| Crystal | Symmetry | Case | Method | Result | measured |
|---|---|---|---|---|---|
| trigonal PtTiSe2Te2 | P3m1 | under uniaxial strain of -3% in the [1-100] direction | r2SCAN+D3(BJ) | lattice constant a 3.702 Å; lattice constant c 12.15 Å; density 7.416 g/cm³; mean distance to the nearest neighbour 2.586 Å; shortest distance from Ti to its first shell of neighbours 2.535 Å; longest distance from Ti to its first shell of neighbours 2.807 Å | - |
| 2H-cuprous chromite | - | - | DFT-PBEsol | lattice constant a 2.964 Å; lattice constant c 11.31 Å; density 5.693 g/cm³; mean distance to the nearest neighbour 1.871 Å; shortest distance from Cr to its first shell of neighbours 1.978 Å; longest distance from Cr to its first shell of neighbours 1.978 Å | a = 2.974, c = 11.4 Å (diffraction) |
| rhombohedral Zr2TiV2N5 | R3m | under uniaxial strain of +1.5% in the [0001] direction | DFT-r2SCAN | lattice constant a 3.075 Å; lattice constant c 37.53 Å; density 6.519 g/cm³; mean distance to the nearest neighbour 2.147 Å; shortest distance from V to its first shell of neighbours 2.114 Å; longest distance from V to its first shell of neighbours 2.126 Å | - |
| orthorhombic Cd3GeS3Te | Amm2 | biaxial ε∥ = -3%, (001) plane | DFT-HSE06 | lattice constant a 4.040 Å; lattice constant b 9.131 Å; lattice constant c 11.37 Å; density 5.017 g/cm³; mean distance to the nearest neighbour 2.571 Å; shortest distance from Te to its first shell of neighbours 2.772 Å | - |
| orthorhombic BeSiN2 | Pna21 | -1.5% biaxial strain in the (010) plane | DFT-HSE06 | lattice constant a 4.887 Å; lattice constant b 5.769 Å; lattice constant c 4.590 Å; density 3.342 g/cm³; mean distance to the nearest neighbour 1.726 Å; shortest distance from Si to its first shell of neighbours 1.719 Å | BeSiN2 (Pna21): a = 2.869, c = 4.668 Å (mean value; basic cell, superstructure ignored, on the paper's own axes); unstrained BeSiN2 (Pna21): density = 3.24 g/cm³ (298 K, X-ray) |
| rhombohedral ordered Mg0.2Cd0.4Hg0.4S | R3m | under an applied pressure of 6 GPa | DFT-r2SCAN | lattice constant a 4.034 Å; lattice constant c 49.23 Å; density 5.820 g/cm³; mean distance to the nearest neighbour 2.453 Å; shortest distance from Mg to its first shell of neighbours 2.376 Å; longest distance from Mg to its first shell of neighbours 2.409 Å | - |
| MoRh8 | I4/mmm | -1% biaxial strain in the (001) plane | DFT-r2SCAN | lattice constant a 8.023 Å; lattice constant c 3.853 Å; density 12.31 g/cm³; mean distance to the nearest neighbour 2.640 Å; shortest distance from Mo to its first shell of neighbours 2.656 Å; longest distance from Mo to its first shell of neighbours 2.673 Å | - |
| orthorhombic NiGeF4 | Pmn2_1 | - | DFT-PBEsol | lattice constant a 5.386 Å; density 4.301 g/cm³; mean distance to the nearest neighbour 1.966 Å | - |
| triclinic C7H8O2S | P-1 | - | HSE06+D3 | lattice constant a 7.530 Å; lattice constant b 7.729 Å; lattice constant c 7.891 Å; density 1.462 g/cm³; mean distance to the nearest neighbour 1.181 Å | - |
| monoclinic ordered Sc0.75In0.25N | C2/c | biaxial ε∥ = -1.5%, (001) plane | DFT-r2SCAN | lattice constant a 10.95 Å; lattice constant b 6.343 Å; lattice constant c 5.604 Å; density 5.516 g/cm³; mean distance to the nearest neighbour 2.215 Å; shortest distance from N to its first shell of neighbours 2.190 Å | - |
| monoclinic Ti6CSe2 | C2/m | biaxial ε∥ = -3.6%, (001) plane | DFT-r2SCAN | lattice constant a 9.844 Å; lattice constant b 3.185 Å; lattice constant c 8.211 Å; density 5.898 g/cm³; mean distance to the nearest neighbour 2.301 Å; shortest distance from Ti to its first shell of neighbours 2.098 Å | - |
| tetragonal PuOI | P4/nmm | - | rVV10 | lattice constant a 4.041 Å; lattice constant c 9.158 Å; density 8.593 g/cm³; mean distance to the nearest neighbour 2.700 Å | a = 4.03, c = 9.15 Å (PbFCl type), density = 8.46 g/cm³ (tetragonal, PbFCl type) |